DFT results

At the PBE+D3(BJ) level, In<sub>2</sub>SeS in P-6m2 shows a computed band gap of 0.5 eV.

When Si0.5Ge0.5 (alloy, amorphous) is measured, the optical gap is 1.45 eV (film, hydrogenated a-Si,Ge:H, about 50 at.% Ge, glow discharge, Tauc plot). At the HSE06@PBE level, SiGe in C2/c shows a computed band gap of 1.0 eV.

According to HSE06@PBE, alpha-cesium bifluoride in I4/mcm has a computed band gap of 8.8 eV.

At the DFT-r2SCAN level, Li<sub>2</sub>GaAlO<sub>4</sub>(010) in C2/m (film thickness 7.2 Å) shows a computed band gap of 3.1 eV.

At the DFT-r2SCAN level, PtPd<sub>5</sub>Si<sub>3</sub>(010) in Amm2 (film thickness 16.7 Å) shows a computed band gap of 0.0 eV.

According to WC, the (001) surface of CoNi4 in C2/m (15.7 Å film) has a computed band gap of 0.0 eV.

According to DFT-HSE06, Al<sub>5</sub>P<sub>4</sub>As(11-20) in R3m (film thickness 7.8 Å) has a computed band gap of 2.0 eV.

According to r2SCAN+rVV10, PtCuAl4 in Cmme has a computed band gap of 0.0 eV.

According to SCAN, Cr<sub>2</sub>Mo<sub>2</sub>FeCoB<sub>4</sub> in P2/m has a computed band gap of 0.0 eV.

According to WC, the (010) surface of In2GaAl3P3As3 in Cm (12.1 Å film) has a computed band gap of 1.1 eV.

According to DFT (LDA), an atomically thin sheet of In<sub>6</sub>Se<sub>5</sub>S in Cm (1L) has a computed band gap of 1.5 eV.

At the SCAN level, lonsdaleite germanium(11-20) (12.2-Å-thick slab passivated with hydrogen) shows a computed band gap of 1.0 eV.

According to DFT-HSE06, the (010) surface of TiRuO4 in Cmmm (9.9 Å film) has a computed band gap of 0.0 eV.

According to DFT-HSE06, ScGe<sub>2</sub>SbSe<sub>5</sub> in P3m1 has a computed band gap of 1.0 eV.

According to PBE+D3, SnSiO<sub>4</sub> in C2 has a computed band gap of 2.5 eV.

According to HSE06@PBE, a sheet of Hf2ZrS6 in C2/m (2 layers) has a computed band gap of 2.0 eV.

According to DFT (LDA), an atomically thin sheet of As<sub>2</sub>Si<sub>3</sub>O<sub>9</sub> in P6<sub>3</sub>/m (1L) has a computed band gap of 5.3 eV.

At the HSE06@PBE level, MgZn<sub>2</sub>SeTe<sub>2</sub>(010) in Imm2 (film thickness 4.3 Å) shows a computed band gap of 2.6 eV.

In the lab, K2PdBr4 (P4/mmm) shows an optical gap of 1.82 eV (single crystal, 8 K, optical absorption). According to DFT-HSE06, potassium tetrabromopalladate(II) in P4/mmm has a computed band gap of 2.5 eV.

As measured, MgTa2O6 (P42/mnm) has a band gap of 4.28 eV (absorption edge in optical transmission). At the PBE0@PBE level, trirutile-type magnesium tantalate shows a computed band gap of 5.4 eV.

When Zr2N2S (P63/mmc) is measured, the optical gap is 2.9 eV (film, nanostructure, 99 nm, ellipsometry). According to DFT (LDA), β-Zr<sub>2</sub>N<sub>2</sub>S(11-20) (film thickness 7.1 Å) has a computed band gap of 1.6 eV.

At the DFT-PBEsol level, the (11-20) surface of HgGaAlO4 in R3m (6.3 Å film) shows a computed band gap of 1.7 eV.

According to HSE06@PBE, HZO in Pmmn has a computed band gap of 6.2 eV.

According to DFT (LDA), the (11-20) surface of GaAl3P3As in R3m (3.9 Å film) has a computed band gap of 2.0 eV.

Measurements on bulk GeO2 (rutile, P42/mnm) find a band gap of 4.68 eV (10 K, optical absorption). According to HSE06@PBE, tetragonal germanium dioxide(001) (film thickness 4.4 Å) has a computed band gap of 2.1 eV.

Experimentally, CdIn2Se4 (I-4) has a band gap of 1.3 eV (β, indirect, absorption edge). At the DFT-HSE06 level, defect chalcopyrite cadmium indium selenide shows a computed band gap of 1.9 eV.

According to DFT-HSE06, an atomically thin sheet of ThTe<sub>2</sub>I<sub>2</sub> in C2/m (2-layer-thick film) has a computed band gap of 1.8 eV.

At the DFT (LDA) level, scandium tantalate in I-4m2 shows a computed band gap of 2.6 eV.

At the DFT-HSE06 level, ScAl<sub>3</sub>O<sub>6</sub> in Cm shows a computed band gap of 6.2 eV.

According to DFT-r2SCAN, tapiolite iron(II) tantalate(100) (film thickness 7.2 Å) has a computed band gap of 0.4 eV.

In experiments on bulk KCl (Fm-3m), the band gap is 8.5 eV. According to WC, the (001) surface of rock-salt KCl in Fm-3m (15.6 Å film) has a computed band gap of 5.2 eV.

At the DFT-r2SCAN level, HfZrGe<sub>2</sub>O<sub>8</sub> in I-4 shows a computed band gap of 4.5 eV.